Task: estimate the r²SCAN result for Ca3Ir8B6 (space group Fmmm, No. 69).
Answer: V/N 13.6 Å3/atom

Task: estimate the r²SCAN result for iron monosilicide (space group I-4m2, No. 119).
Answer: V/N 13.2 Å3/atom

Experiment gives Zr3Co (Cmcm) a volume of 19.83 Å³/atom (diffraction).
Task: estimate the PBE result for Zr3Co (space group Cmcm, No. 63).
Answer: V/N 19.8 Å3/atom

Task: estimate the r²SCAN result for niobium subnitride (space group Pnnm, No. 58) (non-spin-polarized).
Answer: V/N 13.5 Å3/atom